CeTh₆HfO₁₆ [No. 5], no spin
functional: r2SCAN
volume: 14.1 Å³ per atom

Ba₂PbMoO₆ [No. 36]
functional: r2SCAN
volume: 21.2 Å³ per atom

CsLuHf₂O₆ [No. 162]
functional: r2SCAN
volume: 19.9 Å³ per atom

RbAsS₆ [No. 11]
functional: r²SCAN+rVV10
volume: 27.5 Å³ per atom

CaCu₆O₈ [No. 225]
functional: r2SCAN
volume: 12.8 Å³ per atom

TlPb₇ [No. 225]
functional: r2SCAN
volume: 30.9 Å³ per atom

LaGe₂ [No. 191]
functional: r²SCAN+rVV10
volume: 23.9 Å³ per atom

FeCoPt [No. 44]
functional: r2SCAN
volume: 13.0 Å³ per atom

Cu₃NbO₆ [No. 206]
functional: r2SCAN
volume: 10.8 Å³ per atom

ordered In₀.₈₇₅Al₀.₁₂₅Sb [No. 216]
functional: r²SCAN+rVV10
volume: 33.9 Å³ per atom

KY₂CuS₄ [No. 63]
functional: r²SCAN+rVV10
volume: 22.4 Å³ per atom
observed: volume = 22.50 Å³/atom (diffraction)

Ca₂₄Mg₇PtO₃₂ [No. 12]
functional: PBE0
volume: 12.8 Å³ per atom

BaRh8Ga6Bi2 [P4/mmm]
functional: r2SCAN
volume: 17.4 Å³ per atom

Mg₇Be₁₆N₁₅ [No. 162]
functional: r2SCAN
volume: 7.6 Å³ per atom

NbFeRuAl [F-43m]
functional: r2SCAN
volume: 13.7 Å³ per atom

Sr2AgTcO6 [P21/c]
functional: r2SCAN
volume: 13.8 Å³ per atom

SrLaBiTe [No. 123]
functional: r²SCAN+rVV10
volume: 36.6 Å³ per atom

BaLaHOF₂ [No. 99]
functional: r²SCAN+rVV10
volume: 17.6 Å³ per atom

InTa₃S₆ [No. 155]
functional: r²SCAN+rVV10
volume: 20.8 Å³ per atom

Cu₂MgSiTe₄ [No. 121]
functional: r²SCAN+rVV10
volume: 27.4 Å³ per atom

Ba₃HfO₅ [No. 140]
functional: r2SCAN
volume: 18.6 Å³ per atom

Hf₂Ag₂N [No. 166]
functional: r2SCAN
volume: 16.5 Å³ per atom

Bi₃TeS₂ [No. 164]
functional: r²SCAN+rVV10
volume: 30.1 Å³ per atom

AgBe₂InTe₄ [No. 121]
functional: HSE06+D3
volume: 26.4 Å³ per atom

BaPb₂O₃ [No. 147]
functional: vdW-DF-cx
volume: 24.1 Å³ per atom

CsV₂Sb₂ [No. 12]
functional: r2SCAN
volume: 36.7 Å³ per atom

PbSnTe₂ [No. 11]
functional: r²SCAN+rVV10
volume: 33.2 Å³ per atom

IrBiSb [No. 14]
functional: r2SCAN
volume: 23.7 Å³ per atom

Ba3TiO5 [I4/mcm]
functional: r2SCAN
volume: 17.6 Å³ per atom

Gd₃Al₄Si₂O₄N₇ [No. 100]
functional: r²SCAN+rVV10
volume: 12.4 Å³ per atom

BaSc₃O₅ [No. 63]
functional: r2SCAN
volume: 13.0 Å³ per atom

Ba6Hf5TiO18 [Amm2]
functional: r2SCAN
volume: 14.4 Å³ per atom